DFT results

GFN1-xTB (tight binding) predicts that Sn$_4$PbGe$_5$ (R3m, No. 160) has an elastic constant C44 of 18.00 GPa, a Poisson's ratio (Hill average) of 0.353, a longitudinal speed of sound in a polycrystal of 3.745 km/s, a transverse speed of sound in a polycrystal of 1.786 km/s and an elastic Debye temperature of 194.0 K.

PET-OMat-S (machine-learned potential) gives Mg$_7$Se$_2$Te$_5$ (R3m, No. 160) an elastic constant C44 of 10.14 GPa, a Poisson's ratio (Hill average) of 0.348, a longitudinal speed of sound in a polycrystal of 3.849 km/s, a transverse speed of sound in a polycrystal of 1.859 km/s and an elastic Debye temperature of 195.4 K.

SevenNet-0 (machine-learned potential) predicts that Sc$_3$InN$_4$ (R$\bar{3}$m, No. 166) has an elastic constant C44 of 78.39 GPa, a Poisson's ratio (Hill average) of 0.286, a longitudinal speed of sound in a polycrystal of 7.388 km/s, a transverse speed of sound in a polycrystal of 4.046 km/s and an elastic Debye temperature of 590.5 K.

PET-OMAD-S (machine-learned potential) predicts that Sn$_3$Ge$_4$Si$_5$ (P3m1, No. 156) has an elastic constant C44 of 25.50 GPa, a Poisson's ratio (Hill average) of 0.286, a Vickers hardness (empirical estimate) of 4.778 GPa, a longitudinal speed of sound in a polycrystal of 4.840 km/s, a transverse speed of sound in a polycrystal of 2.650 km/s and an elastic Debye temperature of 304.2 K.

PBE+D3(BJ) gives InGaPSb (R3m, No. 160) an elastic constant C44 of 25.48 GPa.

MACE-MPA-0 (machine-learned potential) gives Ag$_3$Au$_3$Sn$_2$ (P$\bar{6}$m2, No. 187) an elastic constant C44 of 14.68 GPa, a Poisson's ratio (Hill average) of 0.425, a longitudinal speed of sound in a polycrystal of 2.721 km/s, a transverse speed of sound in a polycrystal of 0.984 km/s and an elastic Debye temperature of 123.4 K.

PBE gives hexagonal-diamond germanium an elastic constant C44 of 36.30 GPa, a Poisson's ratio (Hill average) of 0.204, a Vickers hardness (empirical estimate) of 6.602 GPa, a longitudinal speed of sound in a polycrystal of 4.823 km/s, a transverse speed of sound in a polycrystal of 2.941 km/s and an elastic Debye temperature of 335.9 K. Measurements on Ge (Fd-3m) find a Poisson's ratio of 0.278 (close to -s12/s11, cube-axis value), a Knoop hardness of 7.65 GPa, a longitudinal speed of sound of 5.32 km/s and a transverse speed of sound of 3.1 km/s (293 K). Measurements on Ge (diamond, Fd-3m) find a Debye temperature of 360 K (mean value).

MACE-MPA-0 (machine-learned potential) predicts that Ga$_3$NAs$_2$ (P3m1, No. 156) has an elastic constant C44 of 29.72 GPa, a Poisson's ratio (Hill average) of 0.340, a Vickers hardness (empirical estimate) of 3.854 GPa, a longitudinal speed of sound in a polycrystal of 4.466 km/s, a transverse speed of sound in a polycrystal of 2.198 km/s and an elastic Debye temperature of 272.8 K.